Calculated properties

* Te (C2/m): DFT (LDA) (remark: doubtful: the k-mesh, or the interpolation on it, may be too coarse) electronic DOS in a window of about ±0.2 eV centered on the Fermi energy 0.450 states/eV per atom, ⟨v$_{F}$⟩ 7.327 10⁵ m/s
* hexagonal La2O3 (P-3m1): WC computed E$_{g}$^dir 3.854 eV; vs measured: La2O3 (C-form, Ia-3): optical gap 5.6 eV (film, onset of strong absorption, UV absorption edge)
* Na$_{3}$OCl (Pm-3m): DFT-PBEsol atomic volume 18.0 Å³ per atom; vs measured: volume 18.18 Å³/atom (diffraction)
* ordered Hf$_{0.5}$Ti$_{0.5}$NbN$_{2}$ (P2/m): LAK electronic DOS in a window of about ±0.2 eV centered on the Fermi energy 0.392 states/eV per atom
* PdNiSi$_{2}$ (Pmn2$_{1}$), [001] axis strained uniaxially by +1%: DFT-PBE atomic volume 13.8 Å³ per atom
* ordered Mg$_{0.5}$Zn$_{0.5}$O (R-3m): PBEsol+D3(BJ) (remark: doubtful: it includes the strain energy of another functional's geometry) formation energy -2.12 eV/atom
* Sc$_{3}$Ta$_{3}$Al$_{2}$N$_{2}$ (Amm2): DFT-PBE electronic DOS in a window of about ±0.2 eV centered on the Fermi energy 0.553 states/eV per atom
* TiTaSi$_{2}$ (R-3m): DFT-PBEsol softest optical mode frequency at q = 0 (negative if unstable) 168.4 1/cm
* PtMn (P4/mmm), at 10 GPa, started as P4/mmm: LAK (remark: doubtful: it includes the strain energy of another functional's geometry) H − H(CsCl-type) -11.64 meV/atom
* VNbCN (P3m1): SCAN electronic DOS in a window of about ±0.2 eV centered on the Fermi energy 0.501 states/eV per atom, ⟨v$_{F}$⟩ 3.582 10⁵ m/s
* HfW$_{3}$Mo$_{2}$N$_{6}$ (C2/m): SevenNet-l3i5 (machine-learned potential) atomic volume 10.5 Å³ per atom
* Sc2InAlO6 (R3): MACE-MPA-0+D3(BJ) (machine-learned potential) softest optical mode frequency at q = 0 (negative if unstable) 165.6 1/cm